First-principles data

Compound  Space group  System  Theory  Remark  Cell volume per atom [A^3/atom]  measured
t-ZrO2  -  -0.75% [110] uniaxial strain  DFT (PBEsol)  -  11.1  unstrained ZrO2 (P42/nmc): volume 11.16 Å³/atom (diffraction)
Li5GaN2Te  P4/mmm  -  DFT-LDA  -  14.8  -
LiPdGa2  Fm-3m  pressure: 5 GPa  DFT (PBEsol)  -  13.5  LiPdGa2 (Fm-3m) at ambient pressure: volume 13.87 Å³/atom (diffraction)
FeRu  P4/mmm  +0.5% [100] uniaxial strain  DFT (PBE)  doubtful  12.2  -
InPO4  Pnma  +1.2% [010] uniaxial strain  DFT (r2SCAN)  -  12.5  unstrained InPO4 (Cmcm): volume 11.75 Å³/atom (diffraction)
RuCoPtSi6  P3m1  -  PET-OMat-S (machine-learned potential)  -  14.8  -
Pb3SSe2  C2/m  +2.4% isotropic strain within the (001) plane  SevenNet-0 (machine-learned potential)  -  29.6  -
PdAuAgPb  R-3m  pressure: 5 GPa  EAM (force field)  -  18.5  -
CoPdNi2Ge4  Pm  -  PET-OMat-S (machine-learned potential)  -  14.3  -
CoAsO3  R3c  -  DFT (PBEsol)  -  10.3  -
CdNiSi2O6  C2/c  -  PET-OMat-S (machine-learned potential)  -  11.5  -
MgF2  Pnma  -  DFT (PBE)  -  10.9  MgF2 (P42/mnm): volume 10.88 Å³/atom (diffraction)